First-principles data

compound & symmetry & system & method & remark & result & experiment \\
\hline
GeSSe & P-3m1 & - & r2SCAN+rVV10 & - & formation energy from the elements -0.25 eV/atom & - \\
TiVTa$_{2}$C$_{4}$ & P2/m & - & PET-MAD-S 1.6 (machine-learned potential) & - & bulk elastic modulus 236 GPa & - \\
Cs$_{5}$H$_{3}$F$_{2}$ & C2/m & -2.4% biaxial strain in the (001) plane & r²SCAN & - & volume 28.9 Å³ per atom & - \\
indium(III) phosphide & P4/nmm & - & HSE06+D3(BJ) & - & volume 20.6 Å³ per atom & InP (F-43m): volume 25.27 Å³/atom (diffraction) \\
Cu$_{2}$CdPbS$_{2}$Se$_{2}$ & Fmm2 & - & optB86b-vdW & - & density of states within about 0.2 eV of the Fermi energy 0.268 states/eV per atom & - \\
KAlGeO$_{4}$ & I-4 & - & PBEsol+D3(BJ) & - & volume 15.7 Å³ per atom & - \\
RbSrBiBr$_{6}$ & P312 & - & LDA & - & volume 37.0 Å³ per atom & - \\
Au$_{2}$HgCl$_{2}$Br$_{2}$ & C2 & on the lattice of Ag2HgCl2Br2 & r²SCAN & - & nearest-neighbor distance averaged over all atoms 2.402 angstrom; avg. NN distance at the Au site (4 neighbors) 2.887 angstrom & - \\
PbTi$_{2}$O$_{5}$ & Pmmn & - & r²SCAN & - & lowest optical-branch frequency at the BZ center (negative for an imaginary mode) 33.24 cm^-1 & - \\
TaPt$_{3}$ & Fmmm & - & GGA-PBEsol & - & density of states within about 0.4 eV of the Fermi energy 0.441 states/eV per atom & - \\
lithium triniobate & Cm & - & r²SCAN & - & volume 13.3 Å³ per atom & LiNb3O8 (P21/c): volume 11.39 Å³/atom (diffraction) \\
ordered Sn$_{0.3}$Ge$_{0.6}$Si$_{0.1}$ & R3m & - & GGA-PBEsol & - & lowest optical-branch frequency at the BZ center (negative for an imaginary mode) 32.85 cm^-1 & - \\
AgAsO3 & C2/m & - & r²SCAN & - & lattice parameter a 4.998 angstrom; unit-cell parameter b 8.442 angstrom; unit-cell parameter c 6.243 angstrom; ρ$_{calc}$ 6.290 g/cm³; nearest-neighbor distance averaged over all atoms 1.933 angstrom; conventional-cell β 112.3 degrees & - \\
HgCd$_{3}$S$_{2}$Te$_{2}$ & P3m1 & - & LDA & doubtful: it includes the strain energy of another functional's geometry & formation energy from the elements -0.39 eV/atom & - \\
NaIn3Sb2Te2 & P-4m2 & - & r²SCAN & - & harmonic mean of the directional hole effective masses 0.192 m0 & - \\
RbNa$_{2}$SbO$_{4}$ & I-42m & - & HSE & - & calculated E$_{gap}$ 4.48 eV & - \\
Cs$_{2}$BaZn$_{2}$Se$_{4}$ & C2/m & - & r2SCAN+D3(BJ) & doubtful & harmonic mean of the directional hole effective masses 1.017 m0 & - \\
Mn3PdAs & P-4m2 & - & HSE & - & calculated E$_{gap}$ 0.00 eV & - \\
ordered AlSb$_{0.75}$As$_{0.25}$ & R-3m & at 3 GPa & r²SCAN & - & lattice parameter a 3.853 angstrom; unit-cell parameter c 39.72 angstrom; ρ$_{calc}$ 5.348 g/cm³; nearest-neighbor distance averaged over all atoms 2.735 angstrom; smallest first-neighbour distance of aluminum 2.637 angstrom; longest Al–neighbour distance in the first coordination sphere 2.856 angstrom & - \\
InGa2Sb3 & C2221 & - & mTASK & - & calculated min. direct gap 0.444 eV & - \\
BaAu2Sn & R-3m & - & MS-PBEl & - & density of states within about 0.2 eV of the Fermi energy 0.425 states/eV per atom; mean Fermi speed 7.324 10⁵ m/s & - \\
Zn2CdTeO6 & R3 & - & SevenNet-l3i5+D3(BJ) (machine-learned potential) & without LO-TO splitting & ω$_{max}$(Γ) 675 cm^-1 & - \\
TaGaF$_{6}$ & Fm-3m & - & MS-PBEl & - & formation energy from the elements -2.72 eV/atom & - \\
Ga$_{2}$SSe$_{2}$ & Cc & - & GGA-PBEsol & - & volume 23.6 Å³ per atom & - \\